BaCd2Ge2 in Fmmm was studied in PET-OMat-S (machine-learned potential), where its cell volume per atom equals 26 Å³/atom. When BaCd2Ge2 (I4/mmm) is measured, the volume is 25.03 Å³/atom (298 K, diffraction). Ga5P2As2Sb in R3m (at 6 GPa) was studied in HSE, where its cell volume per atom equals 21 Å³/atom. Y2Ag2Se3S in Cm was studied in GGA-PBEsol (remark: without LO-TO splitting), where its highest-frequency Γ mode without LO–TO splitting equals 272 cm⁻¹. AuNb4 in I4/m was studied in r²SCAN (remark: without LO-TO splitting), where its highest-frequency Γ mode without LO–TO splitting equals 227 cm⁻¹. Within DD-RSH-CAM, anatase (titania) (+1% uniaxial strain along [110]) is found to have a calculated minimum vertical band gap of 4.824 eV. Measurements on unstrained TiO2 (anatase, I41/amd) find a smallest direct gap of 3.5 eV. CdCa2S3 in Immm was studied in r²SCAN, where its cell volume per atom equals 24 Å³/atom. Ga2CuLiSe2S2 in C2 (+1.2% biaxial strain in the (010) plane) was studied in LDA, where its calculated VBM–CBM gap equals 1.1 eV. Within DD-RSH-CAM, CdBe3SeTe3 in R3m is found to have a calculated VBM–CBM gap of 2.1 eV. Within r²SCAN, SnAlAgSe4 in I-4 is found to have a unit cell dimension a of 5.982 Å, a c of 10.74 Å, a D_calc of 4.920 g/cm³ and a mean distance to the closest neighbouring atom of 2.463 Å. Within r²SCAN, hafnium tin carbide MAX phase in P6_3/mmc is found to have a formation energy per atom of -0.9 eV atom⁻¹. Ga3Al3Sb4As2 in P3m1 was studied in PET-OMat-S (machine-learned potential), where its formation energy per atom equals -0.2 eV atom⁻¹. Within PET-OMat-S (machine-learned potential), VMg2CaO4 in Cmmm (remark: not the ground state) is found to have a cell volume per atom of 11 Å³/atom. Within PBEsol+SOC, HfAu4Al in Cmmm is found to have a density of electronic states g(E) within roughly 0.2 eV on either side of the Fermi level of 0.147 states/eV per atom. Within HSE, AlTiMg2 in F222 is found to have a cell volume per atom of 19 Å³/atom. Within MACE-MPA-0 (machine-learned potential), MnLa2O4 in I4/mmm (remark: doubtful: it relaxed to a cell whose proportions differ from the given one's by over 8%) is found to have a cell volume per atom of 15 Å³/atom. CoAl2 in Fm-3m was studied in HSE, where its cell volume per atom equals 15 Å³/atom. ZnIn2SiN4 in Pm was studied in r²SCAN (remark: without LO-TO splitting), where its highest-frequency Γ mode without LO–TO splitting equals 810 cm⁻¹. Within LDA, ScInTe2 in C2/m is found to have a density of electronic states g(E) within roughly 0.4 eV on either side of the Fermi level of 0.294 states/eV per atom. Within r²SCAN, CoSb2-type iridium pernitride is found to have a lowest zone-centre optic mode frequency (negative when imaginary) of 176.3 cm⁻¹. Within PET-MAD-S 1.6 (machine-learned potential), Bi2SrO6 in P-31m (+3% biaxial strain in the (10-10) plane) is found to have a lowest zone-centre optic mode frequency (negative when imaginary) of 72.96 cm⁻¹. Within HISS+SOC, Ag2Ba2SeTeBr2 in P4mm is found to have a calculated VBM–CBM gap of 2.3 eV. Al2Ni in Cmcm was studied in HSE, where its density of electronic states g(E) within roughly 0.2 eV on either side of the Fermi level equals 0.344 states/eV per atom. B3N2Sb in P-4m2 was studied in SCAN (remark: doubtful: it includes the strain energy of another functional's geometry), where its formation energy per atom equals -0.1 eV atom⁻¹. Sn5Ag in Cmmm was studied in GGA-PBEsol (remark: without LO-TO splitting), where its highest-frequency Γ mode without LO–TO splitting equals 109 cm⁻¹.